Calculated properties

crystal; space group; system; experimental value; method; remark; calculated bandgap energy [eV]
LuZnGaO4; P2/m; -; -; HSE06; -; 3.85
Rb4MgMoN4; I222; -; -; HSE06; -; 2.84
PbInCl3; Pnma; -; -; r²SCAN+rVV10; -; 2.79
Li2CoO3; C2/m; -; -; r²SCANh; -; 2.00
CoTa3Se6; P6_322; -; -; r2SCAN; -; 0.00
ZnInAl4As5Te; Pc; -; -; HSE06; -; 2.10
Nb3WCrSiB2; Fmm2; -; -; r2SCAN; -; 0.00
ordered Hg0.25Zn0.75Te; I-42m; -; -; HSE06; -; 1.63
NbRe5N3; P6_3mc; -; -; HSE06; -; 0.00
LiMg2InS4; P4/mmm; -; -; r2SCAN; -; 0.00
InAlTeO6; P-31c; -; -; r²SCAN+rVV10; -; 2.87
SrSmInSeS3; Pnma; -; -; HSE06; 4f levels left out; 2.37
KCuZrS3; Cmcm; -; optical gap 1.4 eV (at an unstated temperature, by diffuse reflectance, on a powder); HSE06; -; 1.54
Ca3N4; C2/m; -; -; HSE06; -; 0.24
Mg8Hg4Ti8O11; P-3m1; -; -; r2SCAN; -; 0.00
LiMgNiZn3; P3m1; -; -; HSE06; -; 0.00
Mg3Sc4O6N2; I4/mmm; -; -; HSE06; -; 2.60
InNbMoO7; Pca2_1; -; -; r²SCAN+rVV10; -; 2.74
ordered Ge0.5Si0.5; R-3m; -; Ge0.5Si0.5 (alloy, amorphous): optical gap 1.43 eV (film, hydrogenated a-Si,Ge:H, about 50 at.% Ge, magnetron sputtered, Tauc plot); HSE06; -; 0.85
hafnium carbodiimide; Pbcn; -; -; r2SCAN; -; 3.08
TlGaO2(OH)2; P2_1/m; -; -; HSE06+D3; -; 2.68
Ba2AcZr3AsO8; P4/nmm; -; -; G0W0 with spin-orbit coupling; -; 2.16
MnW7O24; P-1; -; -; r²SCAN+U; -; 1.02
AcBi12Sc11O36; P1; -; -; r²SCANh; -; 3.49
AgScInO3(OH); P21/m; -; -; DD-RSH-CAM with spin-orbit coupling; -; 4.14
LuSiO; R-3m; -; -; r2SCAN; -; 0.88
LiAg2SbS4; Pmn2_1; start: r²SCAN; -; GW (G₀W₀@r²SCAN); -; 1.83
PdZn15P32; P1; -; -; HSE06; -; 0.54
silver aluminum telluride; I-42d; -; band gap 2.27 eV; DD-r²SCANH with spin-orbit coupling; -; 2.19
Hf2N2Po; P2_1/m; -; -; HSE06; -; 1.30
LiCo34BO36; Pm; -; -; r²SCAN+U; -; 1.34
BaHgSe2; Pca2_1; -; BaHgSe2 (Pmc21): band gap 1.56 eV (optical diffuse reflectance spectroscopy); DD-r²SCANH with spin-orbit coupling; -; 3.00